Computed values

Compound  Symmetry  System  Method  Remark  top zone-centre optical mode [cm⁻¹]  measured
double perovskite barium magnesium tungstate  Fm-3m  -  PBEsol  without LO-TO splitting  806  highest zone-centre phonon 807 cm⁻¹ (300 K, Raman spectroscopy)
TiZrMo4  F-43m  -  HSE06  without LO-TO splitting  346  -
KHBr₂  R-3m  cell parameters taken from KHCl₂  vdW-DF2  without LO-TO splitting  1059  -
InAgC₄N₄  P-43m  -  PBEsol  without LO-TO splitting  2254  -
AuH₄WNS₄  I-4  cell parameters taken from AgH₄WNS₄  rVV10  without LO-TO splitting  3239  -
GaAgSc  P-6m2  -  MACE-MPA-0 (machine-learned potential)  without LO-TO splitting  197  -
WCo  Pmma  -  LDA+SOC  without LO-TO splitting  273  -
ZnAgCaSi₂  I-4m2  (001)-plane biaxial strain: +3%  HSE06  without LO-TO splitting  456  -